1. In5AlN4As2 (P3m1): PBEsol lowest ω_opt(Γ) (< 0 if imaginary) 21.73 1/cm
2. CsRbHCl (R3m, rhombohedral): MS-PBEl electron band mass 0.55 m_0
3. Hf₆Ga₂C (P4/mmm, tetragonal): MACE-MPA-0 (machine-learned potential) average volume per atom 18.6 Å³/atom
4. TaRuNiAl (F-43m): r2SCAN+rVV10 average volume per atom 13.9 Å³/atom
5. Li₂MgCdBi₂ (P-4m2, tetragonal): PBEsol computed VBM–CBM gap 0.00 eV
6. MgHg₃STe₃ (Amm2, orthorhombic): HSE06 computed VBM–CBM gap 0.35 eV
7. RbBiIn₂I₆ (R3, rhombohedral): HISS average volume per atom 49.4 Å³/atom
8. Pt₃Cd (Pm-3m, cubic), under biaxial strain of +1.6% in the (001) plane: PET-MAD-S 1.6 (machine-learned potential) lowest ω_opt(Γ) (< 0 if imaginary) 98.42 1/cm
9. MgS2 (Pa-3): HSE06 computed Eg (direct) 3.785 eV
10. Ru₄Zn₂GaGe (P4/mmm, tetragonal): SevenNet-l3i5 (machine-learned potential) average volume per atom 13.9 Å³/atom
11. Ca₂AuGa₃ (Cm, monoclinic): HSE06 ΔHf -0.62 eV per atom
12. B₂NP (Pmn2₁, orthorhombic), at 6 GPa: HSE06 computed VBM–CBM gap 1.17 eV
13. MnCo₂Sn (Fm-3m, cubic), [110]–[001] shear strain: +1.12%: PET-OMat-S (machine-learned potential) elastic strain energy 0.592 meV/atom, shearing stress 1.247 GPa
14. CuGaC₄N₄ (P-43m, cubic): r²SCAN average volume per atom 19.6 Å³/atom
15. ScInO₃ (Pmn2₁, orthorhombic): rev-vdW-DF2 (remark: doubtful: it includes the strain energy of another functional's geometry) ΔHf -2.58 eV per atom
16. MgIrCuGa (F-43m): SG4 bulk modulus 153 GPa
17. CsSnCl3 (I4/mcm): PBEsol0 computed Eg (direct) 1.972 eV; vs expt.: CsSnCl3 (cubic perovskite, Pm-3m): band gap = 2.83 eV (powder, 300 K, UV-visible diffuse reflectance)
18. cadmium diarsenide (I4₁22, tetragonal), -1.6% axial strain in the [001] direction: HSE06 a 8.109 Å, lattice parameter c 4.632 Å, calculated density 5.718 g/cm^3, avg. NN distance rNN 2.528 Å, shortest bond length from Cd to its first coordination sphere 2.719 Å, longest center-to-vertex distance in the Cd coordination polyhedron 2.719 Å; vs expt.: unstrained CdAs2 (tetragonal, I4122): a = 7.95, c = 4.68 Å, density = 5.64 g/cm³
19. Ba₂AgCuTe₂F₂ (P-4m2, tetragonal), at 1 GPa: SevenNet-l3i5 (machine-learned potential) average volume per atom 24.1 Å³/atom
20. Ta2GaC MAX phase (P63/mmc), +2.4% uniaxial strain along [1-100]: MACE-MPA-0 (machine-learned potential) average volume per atom 14.6 Å³/atom
21. CoCu4Sn (F-43m): HSE06 (remark: not the ground state) computed VBM–CBM gap 0.00 eV
22. barium hexafluorosilicate (R-3m, rhombohedral), +1% axial strain in the [0001] direction: HISS computed VBM–CBM gap 11.38 eV
23. ZrNi₄Ag (F-43m, cubic): PET-OMAD-S (machine-learned potential) average volume per atom 12.8 Å³/atom
24. YAgS2 (P3m1): PBEsol low-frequency dielectric constant 14.3